formula, symmetry, method, static ε_r, observed
α-Al2O3, R-3c, DFT-r2SCAN, 9.8, "static permittivity 9.8 (corundum, possibly at 500 C)"
CsCl-type cesium iodide, -, r2SCAN+rVV10, 6.3, static permittivity 6.59
orthorhombic barium magnesium fluoride (BaMgF4), Cmc21, r2SCAN+rVV10, 9.9, BaMgF4 (Cmc21): static permittivity 10 (film)
samarium aluminate perovskite, -, PBE+D3, 19.5, "static permittivity 20.22 (by microwave dielectric measurement, on a dense polycrystal)"
orthorhombic ZnEr2BaO5, Pnma, r2SCAN0, 16.9, "static permittivity 16.3 (ceramic, at 9.9 GHz)"
Ca2AlNbO6, P21/c, PBE0, 24.5, static permittivity 30 (dielectric resonator)
trigonal barium nickel tantalate (Ba3NiTa2O9), P-3m1, PBE+U, 32.6, "static permittivity 23 (polycrystal, microwave permittivity)"
spinel cadmium chromium selenide, Fd-3m, B3LYP, 11.9, "static permittivity 10.28 (spinel, 300 K)"
orthorhombic CuTm2BaO5, Pnma, revPBE+D3, 20.0, "static permittivity 12.8 (ceramic, microwave frequency)"
magnesite (magnesium carbonate), -, DFT-PBEsol, 6.9, static permittivity 8.1 (298 K)
halite (sodium chloride), -, r2SCANh, 5.5, static permittivity 5.62 (rock-salt)
monoclinic potassium trimolybdate (K2Mo3O10), C2/c, BLYP, 9.8, "static permittivity 5.6 (ceramic, microwave, sintered at 520 C)"
cubic lithium iodide, -, DFT-HSE06, 22.4, static permittivity 16.85
cubic Ti4CdCu3O12, Im-3, "r2SCAN, with HSE06's ε∞", 231.0, -
antifluorite magnesium silicide, -, B3LYP, 21.8, "static permittivity 20 (300 K, quoted from Madelung's handbook)"
2H-zinc sulfide, -, DFT-r2SCAN, 8.3, "ZnS (zincblende, F-43m): static permittivity 8.1"